| Formula | Space group | System | Theory | Result | observed |
|---|---|---|---|---|---|
| Ba<sub>3</sub>IrO<sub>6</sub> | C2/m | +2.4% biaxial strain in the (010) plane | MACE-MPA-0 (machine-learned potential) | elastic strain energy 6.661 meV atom⁻¹; half-trace of the in-plane stress tensor (compression negative) 2.439 GPa | - |
| In<sub>2</sub>Al<sub>2</sub>PAs<sub>3</sub> | Cmmm | - | hybrid DFT (HSE06) | near-Fermi-level density of states (DOS, window half-width ≈ 0.2 eV) 0.381 states/eV per atom | - |
| V2Fe | P-3m1 | - | PBEsol+SOC | near-Fermi-level density of states (DOS, window half-width ≈ 0.2 eV) 0.628 states/eV per atom | - |
| TaPb<sub>2</sub> | Fddd | - | SevenNet-l3i5 (machine-learned potential) | atomic volume 24.9 Å³ per atom | - |
| Ta<sub>5</sub>VPtSb | Pmm2 | - | hybrid DFT (HSE06) | atomic volume 17.4 Å³ per atom | - |
| MnIn | P4/mmm | - | PBEsol+DMFT | largest paramagnetic-state d-shell local moment at long times 3.524 μB; maximum equal-time d-shell moment 3.664 μB | - |
| MgTa2O6 | P42/mnm | -1.5% uniaxial strain along [110] | DFT-PBEsol | orientationally averaged effective hole mass (harmonic average) 1.900 mₑ; elastic strain energy 2.930 meV atom⁻¹; uniaxial normal stress (compression negative) -5.548 GPa | - |
| Zr3In2 | R-3m | on the lattice of Ti3In2 | DFT (r2SCAN) | near-Fermi-level density of states (DOS, window half-width ≈ 0.2 eV) 0.800 states/eV per atom | - |
| BaIrIn<sub>2</sub> | Cmcm | -1% biaxial strain in the (001) plane | DFT (r2SCAN) | cell length a 4.444 Å; unit-cell edge length b 11.52 Å; c-axis lattice parameter 8.143 Å; crystallographic density D<sub>x</sub> 8.908 g/cm^3; average nearest-neighbor distance 2.878 Å; shortest In–neighbor distance in the first coordination shell 2.797 Å | BaIrIn2 (Cmcm): a = 4.433, b = 11.513, c = 8.06 Å (diffraction, on the paper's own axes) |
| AgTl5 | I4/mcm | - | HSE12s | atomic volume 29.2 Å³ per atom | - |
| InAl<sub>4</sub>N<sub>2</sub>Sb<sub>3</sub> | R3m | - | DFT (r2SCAN) | atomic volume 22.1 Å³ per atom | - |
| HfRuRhIn | P4<sub>2</sub>/mmc | - | r²SCAN-L | computed electronic band gap 0.00 eV | - |
| Ge<sub>5</sub>Se<sub>7</sub> | C2/m | +2% uniaxial strain along [100] | DFT-PBEsol | elastic strain energy 1.098 meV atom⁻¹; uniaxial normal stress (compression negative) 0.850 GPa | - |
| Ge9Sn | I-4 | +0.8% biaxial strain in the (001) plane | GFN1-xTB (tight binding) | near-Fermi-level density of states (DOS, window half-width ≈ 0.2 eV) 0.017 states/eV per atom; elastic strain energy 0.997 meV atom⁻¹; half-trace of the in-plane stress tensor (compression negative) 0.799 GPa | - |
| TiMoCo<sub>8</sub>Al<sub>2</sub> | P3m1 | - | DFT-PBEsol | computed electronic band gap 0.00 eV | - |
| Ba<sub>5</sub>ZnCd<sub>5</sub> | Amm2 | +1% biaxial strain in the (001) plane | hybrid DFT (HSE06) | atomic volume 37.0 Å³ per atom | - |